First-principles data

## half-Heusler LuNiSb (F$\bar{4}$3m), at 2 GPa
PET-OMAD-S (machine-learned potential) results
longitudinal speed of sound in a polycrystal: 4.196 km/s
transverse speed of sound in a polycrystal: 2.358 km/s
elastic Debye temperature: 290.1 K
experimental value: LuNiSb (F-43m) at ambient pressure: longitudinal speed of sound = 4.5 km/s (polycrystal, 295 K, ultrasonic pulse measurement), transverse speed of sound = 2.585 km/s (polycrystal, 295 K, ultrasonic pulse measurement)

## Ag3SF (R3)
DFT-r2SCAN results
remark: doubtful
mean electronic relative permittivity: 6.499
long-wavelength refractive index (mean over directions): 2.549

## Sn3C5 (P-43m)
DFT-PBEsol results
longitudinal speed of sound in a polycrystal: 6.500 km/s
transverse speed of sound in a polycrystal: 3.608 km/s
elastic Debye temperature: 511.5 K

## InGa$_3$Te$_2$Se$_2$ (R3m), +0.5% biaxial strain in the (0001) plane
r²SCAN+D3(BJ) results
energy relative to the unstrained cell: 0.423 meV/atom
mean in-plane stress, positive in tension: 0.468 GPa